DFT results

## CsCuS [Cmcm, #63], neutral S-on-Cu antisite (S_Cu), 36-atom supercell
DD-r2SCANH results
largest spin moment on one atom: 0.214 μB

## (10-10)-oriented Sc4PdNi3 surface [R-3m, #166], d_slab = 6.5 Å
HSEsol results
calculated band gap: 0.00 eV

## (001)-oriented LaRh4Ge2 surface [P4_2/mnm, #136], d_slab = 9.7 Å
r2SCAN results
work function: 4.07 eV

## NbAuSe2 [P6_3/mmc, #194]
vdW-DF3-opt2 results
calculated band gap: 0.00 eV

## BaSrCa4P4 [C2/m]
HSE06 results
calculated band gap: 2.26 eV

## Y3Fe2B2N3 [I4/mmm, #139]
vdW-DF2 results
net moment: 0.22 μB per atom

## BaNi4Ga6 [P-6m2, #187], neutral vacant Ga site (Vac_Ga) (11-fold site), 33-atom supercell
HSE06 results
density of states within about 0.4 eV of the Fermi level: 0.345 states/eV per atom

## La2Pd2Sn [P4/mbm, #127]
r2SCAN+SOC results
energy of formation: -0.96 eV per atom

## LaAg8Te6 [R-3, #148], Sb on the Ag site (Sb_Ag) (7-fold site), substituted fraction x = 1/16
r2SCAN results
lattice constant a: 8.030 Å
lattice constant c: 23.02 Å
mean distance from the doped site to its 7 nearest neighbours: 3.054 Å
change in volume per atom: 4.393 %

## YScCu2 [P4/mmm, #123]
r2SCAN results
density of states within about 0.2 eV of the Fermi level: 0.583 states/eV per atom
mean Fermi velocity: 4.855 10⁵ m/s

## Zn2Ta3NbN8 [R-3m, #166]
GW (G₀W₀@r2SCAN) results
calculated band gap: 0.69 eV

## Ga2Mg3Bi3 [Fmmm, #69]
PBEsol results
energy of formation: -0.06 eV per atom

## MnAgZn [P4/nmm], (110) surface, 3.9 Å film
HSE06 results
remark: doubtful: it includes the strain energy of another functional's geometry
surface energy: 1.48 J/m²

## (100)-oriented Co3Pt3Ni2 surface [Immm, #71], d_slab = 9.1 Å
PBEsol results
mean distance to the nearest neighbour: 2.497 Å
distance between the film's outermost nuclei: 7.264 Å
shortest distance between two atoms: 2.438 Å

## Mg2Pd10AlGa3 [Amm2, #38]
PET-OMat-S (machine-learned potential) results
energy of formation: -0.67 eV per atom

## TiRhZn [P-3m1, #164], Nb on the Ti site (Nb_Ti), substituted fraction x = 1/12
PBEsol results
density of states within about 0.4 eV of the Fermi level: 0.590 states/eV per atom

## CoNi2Zn [I4/mmm, #139], neutral vacant Co site (Vac_Co), 32-atom supercell
r2SCAN results
density of states within about 0.4 eV of the Fermi level: 0.735 states/eV per atom
spin polarisation near the Fermi level: -60.24 %
net spin moment of the cell: 19.85 μB
largest spin moment on one atom: 1.970 μB

## LaCu4Ga [F-43m, #216], Zn on the Cu site (Zn_Cu), substituted fraction x = 1/16
MACE-MPA-0 (machine-learned potential) results
substitution energy: 0.02 eV

## PdSeO3, neutral vacant Pd site (Vac_Pd) in a sheet, 40-atom supercell
HSE06 results
calculated widest gap near the Fermi level: 1.611 eV
calculated gap between filled and empty levels: 0.260 eV
net spin moment of the cell: 2 μB
largest spin moment on one atom: 0.345 μB

## PdNi4 [I4/m], (110) surface, 8.0 Å film
r2SCAN results
work function: 4.37 eV

## MnFe2Co [Pmm2, #25]
PET-OMat-S (machine-learned potential) results
remark: without LO-TO splitting
top optical phonon: 310 cm⁻¹

## (10-10)-oriented Sc3Ir2In3 surface [P-62m, #189], d_slab = 6.4 Å
HSE06 results
remark: doubtful: it includes the strain energy of another functional's geometry
surface energy: 1.63 J/m²

## HfTa3C3 [R3m], Nb substituting for Ta (site 3 of 3), 1 in 12
HSE06 results
density of states within about 0.4 eV of the Fermi level: 0.323 states/eV per atom

## HfMnO4 [P2/c], (010) surface, 15.4 Å film
HSE06 results
remark: not the ground state
surface energy: 1.02 J/m²

## (11-20)-oriented Mg7Pd2Ag surface [P3m1, #156], d_slab = 4.6 Å
r2SCAN results
remark: doubtful
density of states within about 0.2 eV of the Fermi level: 0.416 states/eV per atom

## MnIrCoSi [Imm2]
PBEsol+DMFT results
largest lasting moment of a d shell in the paramagnet: 3.481 μB
largest instantaneous moment of a d shell: 3.651 μB

## SrHfIr2Al [I-4m2], (100) surface, 4.2 Å film
optB88-vdW results
density of states within about 0.2 eV of the Fermi level: 0.812 states/eV per atom

## (100)-oriented HfIr2In surface [I4/mmm, #139], d_slab = 8.6 Å
HSE06 results
density of states within about 0.2 eV of the Fermi level: 0.407 states/eV per atom

## ZrNb3N4 [P-6m2]
r2SCAN results
density of states within about 0.4 eV of the Fermi level: 0.252 states/eV per atom

## (001)-oriented MoCoNi2 surface [Cmcm, #63], d_slab = 6.2 Å
HSE06 results
calculated band gap: 0.00 eV

## hexagonal GaTe [P6_3/mmc, #194], Ca on the Ga site (Ca_Ga), substituted fraction x = 1/16
HSE06 results
calculated widest gap near the Fermi level: 0.600 eV
calculated gap between filled and empty levels: 0.000 eV
experimental value: GaTe (P63/mmc): smallest direct gap 1.45 eV (film, optical transmission)

## KNa2P [Pmmn], (100) surface, 19.6 Å film
TASK results
ionization potential: 2.83 eV